According to LDA (VWN), the (110) surface of B2 PdAl (Pm-3m) (4.4 Å film) (remark: doubtful: it includes the strain energy of another functional's geometry) has a specific surface energy of 1.57 J/m^2.
According to PET-OMat-S (machine-learned potential), O4TaV (Cmmm, No. 65) has a volume of 11.5 Å³ per atom.
At the LDA level, a neutral Cu antisite on the As site (CuAs) in AsCuEu (P6_3/mmc, No. 194) (24-atom cell) shows a total spin moment ms of the cell of 56.26 Bohr magnetons and a highest spin moment of any atom of 6.550 Bohr magnetons.
According to PBEsol, a (100) slab of CoSiV (Pnma, No. 62) (5.9 Å film) has a vacuum work function of 4.87 eV.
According to PBE, olivine AsFeLiO4 (remark: not the ground state) has a net magnetization of 0.57 μB/atom.
According to HSE06, AgLiO6Ta2 (R32, No. 155) has a calculated bandgap of 3.43 eV.
At the PBEsol level, AlRu3Sc2 (P-3m1, No. 164) shows a density of states N(E) averaged over approximately EF ± 0.4 eV of 0.874 states/eV per atom.
According to PBEsol, a substitutional S impurity at the N site (SN) in AsBInN (P3m1, No. 156) (25% S) has a lattice parameter along the a axis of 3.503 angstrom, a unit cell dimension c of 5.974 angstrom, a mean nearest-neighbor distance dNN of the dopant site of 1.934 angstrom and a ΔV_atom/V_atom of 7.330 %.
At the LDA level, Ge2LiN6NaSi2 (Cm, No. 8) shows a direction-averaged hole mass mh (harmonic mean) of 1.619 m₀ and an E_mix (ref. NaGeSiN3 and LiGeSiN3, both Cm) of 34.44 meV per atom.
According to rev-vdW-DF2, a sheet of HfSTe (P3m1) (2 layers) has a density of states N(E) averaged over approximately EF ± 0.2 eV of 0.133 states/eV per atom.
At the LDA level, a two-dimensional crystal of 1T-Se2Sn (1 layer) shows an ionisation energy of 6.10 eV.
At the PBEsol level, AlIn4P5 (R3m, No. 160) (remark: without LO-TO splitting) shows a highest phonon wavenumber at q = 0 (without LO–TO splitting) of 430 cm^-1.
At the PBE+D3(BJ) level, a sheet of Janus SnSSe (P3m1) (2 layers) shows a calculated bandgap of 0.81 eV. In the lab, SnSSe (alloy, P-3m1) shows a band gap of 1.59 eV (nanostructure, diffuse reflectance).
According to MEAM (force field), FeMnNi2 (P4/mmm, No. 123) has an incompressibility of 169 GPa.
At the PBE level, Fe3Pd (Cmmm, No. 65) shows a density of states N(E) averaged over approximately EF ± 0.2 eV of 0.824 states/eV per atom, a Fermi-surface average of vF of 3.428 10⁵ m/s, a spin polarization around the Fermi energy of -52.84 % and a highest spin moment of any atom of 2.759 Bohr magnetons.
At the PBEsol+D3(BJ) level, a two-dimensional crystal of 2H-S2Sn (P-3m1, No. 164) (4 layers) shows an ionisation energy of 6.50 eV. In the lab, S2Sn (P-3m1) shows an ionisation energy of 6.44 eV (single crystal, 300 K, slight surface contamination, possible band bending, XPS).